1. zirconium titanium nitride Zr$_{2}$TiN$_{3}$ [P-3m1], molybdenum atom occupying a titanium lattice site, 1/4 substitution: DFT-PBEsol unit-cell parameter a 3.159 Å, unit cell dimension c 7.643 Å, average distance from the impurity site to the 6 nearest atoms 2.208 Å, ΔV/V (per-atom volumes) 0.180 %
2. scandium tantalum hydride ScTaH$_{2}$ [Pmmm], -0.75% (001) epitaxial strain, {001} in tetragonal indexing: DFT-PBEsol unit-cell parameter a 2.998 Å, b 3.001 Å, unit cell dimension c 4.912 Å
3. B20 CoSi, tin atom occupying a silicon lattice site, 1/16 substitution: DFT-r2SCAN unit-cell parameter a 4.426 Å, average distance from the impurity site to the 13 nearest atoms 2.621 Å, ΔV/V (per-atom volumes) 2.935 %
4. lithium aluminum sulfide LiAlS$_{2}$ [P3m1], cadmium atom occupying an aluminum lattice site, 1/9 substitution: DFT-PBEsol unit-cell parameter a 3.759 Å, unit cell dimension c 6.520 Å, average distance from the impurity site to the 4 nearest atoms 2.548 Å, ΔV/V (per-atom volumes) 1.226 %
5. akdalaite (HAl$_{5}$O$_{8}$), silicon atom occupying an aluminum lattice site (site 1 of 3), 1/10 substitution: DFT-r2SCAN unit-cell parameter a 5.601 Å, unit cell dimension c 8.909 Å, average distance from the impurity site to the 6 nearest atoms 2.023 Å, ΔV/V (per-atom volumes) 2.614 %
6. Si$_{8}$C$_{7}$Ge [Pm]: DFT-PBEsol unit-cell parameter a 5.552 Å, b 3.125 Å, unit cell dimension c 10.68 Å, angle between the a and c axes of the conventional cell 99.85 °
7. GeSi$_{3}$ [R-3], indium atom occupying a germanium lattice site, 1/8 substitution: DFT-PBE unit-cell parameter a 9.662 Å, unit cell dimension c 5.797 Å, average distance from the impurity site to the 4 nearest atoms 2.653 Å, ΔV/V (per-atom volumes) 1.201 %
8. B20 NiSi [P213]: DFT-PBE unit-cell parameter a 4.518 Å, theoretical density 6.250 g/cm3, avg. NN distance r$_{NN}$ 2.365 Å, shortest interatomic distance d$_{min}$ 2.365 Å [measured: NiSi (B31 (MnP type), Pnma): density 5.86 g/cm³]
9. intermetallic RhCo [P-6m2]: DFT-PBEsol unit-cell parameter a 2.619 Å, unit cell dimension c 4.131 Å, theoretical density 10.95 g/cm3, avg. NN distance r$_{NN}$ 2.560 Å, shortest interatomic distance d$_{min}$ 2.560 Å
10. cubic diamond (C): DFT (LDA) unit-cell parameter a 3.538 Å [measured: a = 3.57 Å (diamond)]
11. Cd3ZnTe4 [P-43m], Ga substituting for Zn, 1 in 4: DFT-r2SCAN unit-cell parameter a 6.474 Å, average distance from the impurity site to the 4 nearest atoms 2.783 Å, ΔV/V (per-atom volumes) 1.351 %
12. Sb$_{2}$S$_{3}$ [Pnma]: PBE+D3(BJ) unit-cell parameter a 11.16 Å, b 3.840 Å, unit cell dimension c 10.92 Å, theoretical density 4.819 g/cm3, avg. NN distance r$_{NN}$ 2.544 Å, mean interlayer d-spacing 5.582 Å [measured: a = 11.311, b = 3.839, c = 11.223 Å (diffraction, on the paper's own axes), density 4.6 g/cm³ (293 K)]
13. vanadium tin oxide VSnO$_{4}$ [Cmmm]: DFT-PBEsol unit-cell parameter a 6.498 Å, b 6.530 Å, unit cell dimension c 3.100 Å, theoretical density 5.899 g/cm3, avg. NN distance r$_{NN}$ 1.942 Å, shortest interatomic distance d$_{min}$ 1.891 Å
14. Si$_{3}$C$_{2}$Ge [I-4m2]: DFT-PBEsol unit-cell parameter a 3.259 Å, unit cell dimension c 14.90 Å, theoretical density 3.797 g/cm3, avg. NN distance r$_{NN}$ 1.990 Å, shortest interatomic distance d$_{min}$ 1.919 Å
15. cinnabar HgTe, selenium atom occupying a tellurium lattice site, 1/12 substitution: DFT-PBEsol unit-cell parameter a 4.499 Å, unit cell dimension c 10.15 Å, average distance from the impurity site to the 4 nearest atoms 2.812 Å, ΔV/V (per-atom volumes) -1.174 %
16. hafnium zirconium sulfide HfZrS$_{4}$ [P2$_{1}$/m]: DFT-PBEsol unit-cell parameter a 6.507 Å, b 3.756 Å, unit cell dimension c 10.05 Å, theoretical density 5.658 g/cm3, avg. NN distance r$_{NN}$ 2.547 Å, angle between the a and c axes of the conventional cell 108.0 °
17. Cd6S5Se [P-3m1], P substituting for S (site 2 of 3), 1 in 15: DFT-PBEsol unit-cell parameter a 3.844 Å, unit cell dimension c 18.92 Å, average distance from the impurity site to the 6 nearest atoms 2.673 Å, ΔV/V (per-atom volumes) -0.016 %
18. Ga6P3As2Sb [P3m1], Fe substituting for Ga (next to 3 As and 1 P), 5.56% Fe: DFT-PBE unit-cell parameter a 4.008 Å, unit cell dimension c 19.86 Å, average distance from the impurity site to the 4 nearest atoms 2.374 Å, ΔV/V (per-atom volumes) -0.971 %
19. Pb$_{3}$Sn$_{2}$S$_{4}$Se [Cm]: DFT-PBE unit-cell parameter a 7.318 Å, b 4.225 Å, unit cell dimension c 17.49 Å
20. PbSi$_{5}$Ge$_{6}$ [P3m1]: DFT-r2SCAN unit-cell parameter a 3.992 Å, unit cell dimension c 19.80 Å
21. SiO$_{2}$ [P6$_{3}$22], antimony atom occupying a silicon lattice site, 25% Sb-doped: DFT-PBEsol unit-cell parameter a 5.158 Å, unit cell dimension c 9.330 Å, average distance from the impurity site to the 4 nearest atoms 1.989 Å, ΔV/V (per-atom volumes) 12.76 %
22. AuIn4 [I4/mmm]: DFT-r2SCAN unit-cell parameter a 3.368 Å, unit cell dimension c 21.14 Å
23. potassium lithium tin nitride KLiSnN2 [#115], Bi-on-Sn substitution, 1 in 6: DFT-PBEsol unit-cell parameter a 3.738 Å, unit cell dimension c 6.234 Å, average distance from the impurity site to the 4 nearest atoms 2.215 Å, ΔV/V (per-atom volumes) 2.474 %
24. GeSnC2 [R3m]: DFT-PBE unit-cell parameter a 3.424 Å, unit cell dimension c 17.54 Å, theoretical density 6.025 g/cm3, avg. NN distance r$_{NN}$ 1.842 Å, shortest interatomic distance d$_{min}$ 1.548 Å